Calculated properties

- TiSnSe₄ in No. 12, +1.2% equibiaxial strain in (100): r2SCAN+D3(BJ) theoretical band gap 0.0 eV
- MgRuGa in No. 47, +2.4% equibiaxial strain in (100): DFT-r2SCAN theoretical band gap 0.0 eV
- Ga₅Sb₃Te₃ in No. 25: HISS theoretical band gap 0.9 eV
- Y2AsO2 in I4/mmm: HSE12s theoretical band gap 0.0 eV
- SrZn₂F₆ in No. 162, under uniaxial strain of +2% in the [11̄00] direction, other dimensions fixed: DFT-HSE06 theoretical band gap 7.1 eV
- 1T-TiSe₂ in No. 164, +1.2% uniaxial deformation along [112̄0]: HSE06+D3(BJ) theoretical band gap 0.0 eV; vs measured: unstrained TiSe2 (1T, normal state (1x1x1), P-3m1): band gap = 0.07 eV (300 K, earlier equilibrium experiments)
- YPd₅Te in No. 123: DFT-HSE06 theoretical band gap 0.0 eV
- CoNiAl5 in Cm: HISS+SOC theoretical band gap 0.0 eV
- KBa₂SbO₅ in No. 71, lattice fixed to that of KBa₂BiO₅: GAM theoretical band gap 2.2 eV
- SnCd3Se2Te2 in R3m: DFT-HSE06 theoretical band gap 0.0 eV
- Si3C in Imm2, -3% biaxial strain in the (001) plane: vdW-DF3-opt2 theoretical band gap 0.0 eV
- SrCaMgS3 in C2/c, on the lattice of SrCaMgSe3: DFT-r2SCAN theoretical band gap 3.2 eV
- Cs₂Ca₂PAs in No. 99: SOGGA11-X theoretical band gap 3.6 eV
- AgHfPO₅ in No. 15: HISS theoretical band gap 5.5 eV
- CsKNaSb in No. 164, -3% uniaxial deformation along [112̄0]: DFT (LDA) theoretical band gap 0.6 eV
- ZrOTe in No. 129: SCAN+rVV10 theoretical band gap 0.9 eV